Computed values

HSE06+D3(BJ) run on Hf2SnSSe5 (space group P3m1, trigonal), uniaxial [11-20] strain of +2.4%, laterally clamped finished: calculated band gap = 1.03 eV
r²SCAN run on ceria (CeO2), under +1.5% shear between [001] and [110] (remark: without LO-TO splitting) finished: highest phonon wavenumber at q = 0 (without LO–TO splitting) = 436 cm^-1; vs measured: unstrained CeO2 (cubic fluorite, Fm-3m): highest zone-centre phonon 462 cm⁻¹ (powder, Raman spectroscopy)
HSE06 run on ordered Mg0.2Cd0.8O (space group I4/m, tetragonal), +2% biaxial strain parallel to (100), zero out-of-plane strain finished: calculated minimum direct energy gap = 2.398 eV, avg. in-plane stress (+ = tension) = 5.833 GPa
r²SCAN run on Y2ZnGa3Al4 (space group P-4m2, tetragonal) finished: cell volume per atom = 18.9 Å³/atom
r²SCAN run on ScAg2Ga (space group P4/mmm, tetragonal) finished: cell volume per atom = 18.5 Å³/atom
r2SCAN+D3(BJ) run on BaPtWO6 (space group P312) finished: formation energy per atom = -2.02 eV atom⁻¹
PBEsol run on CaLa2Ir (space group R3m), at 4 GPa (remark: without LO-TO splitting) finished: highest phonon wavenumber at q = 0 (without LO–TO splitting) = 157 cm^-1
HSE06 run on ScNbO4 (space group C2/m, monoclinic), with the lattice vectors of AlNbO4 finished: calculated minimum direct energy gap = 5.527 eV; vs measured: ScNbO4 (P2/c): optical gap 4.8 eV (from a fit with excitons, not a Tauc plot, at room temperature, by diffuse reflectance, on a powder)
PET-MAD-S 1.6 (machine-learned potential) run on ordered Ge3.5Si1.5C2 (space group R3m, rhombohedral) finished: elastic modulus C44 = 58.29 GPa, isotropic Poisson ratio (VRH) = 0.240, polycrystalline longitudinal sound velocity = 6.331 km/s, transverse sound velocity vt of the polycrystalline aggregate = 3.701 km/s, elastic-constant Debye temperature TD = 488.1 K
MS-B86bl run on SnAg4In3 (space group P-6m2, hexagonal) (remark: doubtful: it includes the strain energy of another functional's geometry) finished: formation energy per atom = 0.05 eV atom⁻¹
PET-OMat-S (machine-learned potential) run on V3PtB4 (space group Pmmm) (remark: without LO-TO splitting) finished: highest phonon wavenumber at q = 0 (without LO–TO splitting) = 875 cm^-1
r2SCAN+SOC run on Ru2CuPtO8 (space group Immm, orthorhombic), -1% (100) biaxial strain finished: cell volume per atom = 10.3 Å³/atom
HSE06 run on MgBe5S2Te4 (space group P3m1), -3% uniaxial strain along [0001] finished: ⟨ε⊥⟩ = 0.663 %
LDA run on CaSrSb (space group I4/mmm) finished: cell volume per atom = 31.6 Å³/atom
rVV10 run on Ge3TeSe8 (space group R-3m, rhombohedral) finished: lowest zone-center optical phonon frequency (negative if imaginary) = 49.08 cm^-1
HISS+SOC run on Sr3Sb2O8 (space group R-3m) finished: lowest zone-center optical phonon frequency (negative if imaginary) = -104.5 cm^-1